Computed values

Compound; Symmetry; System; Method; Remark; Result; experiment
hcp Sc; P63/mmc; -; WC; -; density of states within about 0.4 eV of the Fermi energy 1.643 states/eV per atom; -
NiRu; R-3m, #166; Pt_Ni center, 1 out of 16; LDA; doubtful: it includes the strain energy of another functional's geometry; energy of substitution -0.25 eV; -
SnGe5Si2; P3m1, #156; B_Si center (site 2 of 2), 1 out of 8; optB86b-vdW; doubtful: it includes the strain energy of another functional's geometry; energy of substitution 0.96 eV; -
V2Ti3Si3; P6_3/mcm, #193; -; LDA; -; "a-axis lattice constant 7.223 Å; cell length c 4.852 Å"; -
MnP-type IrSi(001) surface; Pnma, #62; 6.3 Å slab; r²SCAN; -; work function φ 5.03 eV; IrSi (Pnma): work function = 5.08 eV (photoemission in UHV)
fluorite-type CoSi2; Fm-3m; neutral Si vacancy, 24-atom cell, Co-rich; MACE-MPA-0 (machine-learned potential); -; E_f 1.50 eV; -
VTiSi2(010) surface; Cmmm, #65; 4.2 Å slab; GGA-PBEsol; -; computed energy gap 0.00 eV; -
PdPtSi2; Pmn2_1, #31; -; GGA-PBEsol; -; "a-axis lattice constant 3.534 Å; lattice parameter b 5.565 Å; cell length c 5.989 Å; mass density 10.09 g cm⁻³; mean nearest-neighbour distance 2.426 Å; minimum nearest-neighbour distance 2.418 Å"; -
B2 AuLu(110) surface; -; 7.4 Å slab; LDA (VWN); doubtful: it includes the strain energy of another functional's geometry; γ_surf 1.30 J/m2; -
epsilon-HfH2(100) surface; -; 6.9 Å slab; r²SCAN; doubtful: it includes the strain energy of another functional's geometry; γ_surf 2.02 J/m2; -
InAlNSb; P3m1; neutral Sb-on-Al antisite, 36-atom cell, from the pure elements; LDA; doubtful: it includes the strain energy of another functional's geometry; E_f 1.86 eV; -
AuCu3-type In3Y; -; -; r²SCAN; -; density of states within about 0.2 eV of the Fermi energy 0.453 states/eV per atom; -
NbHfCN; P4/mmm, #123; -; r²SCAN; -; density of states within about 0.4 eV of the Fermi energy 0.351 states/eV per atom; -
layered MoLiO2(11-20) surface; R-3m, #166; 8.3 Å slab; GGA-PBEsol; -; work function φ 3.27 eV; -
Si4C3Sn; P3m1, #156; -; GGA-PBEsol; -; V/N 13.8 Å3/atom; -
β-HGaO2; -; Mg_Ga center, 1 out of 8; PBEsol+D3; -; "computed max. energy gap near E_F 3.359 eV; computed gap between the highest occupied and lowest unoccupied levels 0.000 eV"; HGaO2 (Pnma): band gap = 4.9 eV (nanostructure, UV-vis absorption)
α-KBH4(110) surface; F-43m, #216; 11.9 Å slab; HSE06+D3(BJ); -; computed energy gap 6.38 eV; -
WSBr; F-43m, #216; -; LDA; -; electron effective mass m* 0.70 mₑ; -
SnSi2; Cm, #8; -; GGA-PBEsol; -; formation energy per atom 0.12 eV atom⁻¹; -
zinc-blende HfC(110) surface; F-43m, #216; 7.1 Å slab; LDA; -; computed energy gap 0.28 eV; -
Pt2S2SeTe; Pm, #6; neutral Se_i center, 24-atom supercell; optB88-vdW; doubtful: the k-mesh, or the interpolation on it, may be too coarse; density of states within about 0.4 eV of the Fermi energy 0.281 states/eV per atom; -
In2Al3P5; Imm2; (100) surface, 4.0 Å film; GGA-PBEsol; -; "mean nearest-neighbour distance 2.339 Å; slab thickness between the outermost nuclei 2.964 Å; minimum nearest-neighbour distance 2.295 Å"; -
Sn2Zr2S3Se5; P1, #1; neutral V_Sn center (next to 1 S and 5 Se), vs. pure elements, 24 atoms/cell; PET-MAD-S 1.6+D3(BJ) (machine-learned potential); -; E_f 3.75 eV; -
vacancy-ordered double perovskite SnCs2Cl6; -; Sr_Cs center, 1 out of 8; SevenNet-0 (machine-learned potential); -; energy of substitution -1.61 eV; -
LiPd3; Pm-3m, #221; In_Li center, 1 out of 8; GGA-PBE; -; density of states within about 0.4 eV of the Fermi energy 0.845 states/eV per atom; -
cubic BN(110) surface; -; 3.8 Å slab; GGA-PBEsol; -; ionisation energy 6.26 eV; -
Ge2BiSbSe5; Cm; -; GGA-PBEsol; doubtful: it includes the strain energy of another functional's geometry; formation energy per atom -0.22 eV atom⁻¹; -
MgSiP2(010) surface; Pna2_1, #33; 8.1 Å slab; GGA-PBE; -; E_vac − E_CBM 4.00 eV; -
Ni3PtSi4; Pm, #6; neutral V_Ni center (site 2 of 3), 32-atom supercell; GGA-PBE; -; "mean outward relaxation of the nearest neighbours around the defect -0.063 Å; displacement d_max of the most displaced host atom 0.206 Å"; -
InAgAu3(11-20) surface; P3m1, #156; 9.2 Å slab; r²SCAN; doubtful: it includes the strain energy of another functional's geometry; γ_surf 0.76 J/m2; -
PtSnSSe3; P3m1, #156; -; r²SCAN; -; density of states within about 0.4 eV of the Fermi energy 0.137 states/eV per atom; -
TiHf2N2; P2/m, #10; -; LAK; doubtful: it includes the strain energy of another functional's geometry; formation energy per atom -1.54 eV atom⁻¹; -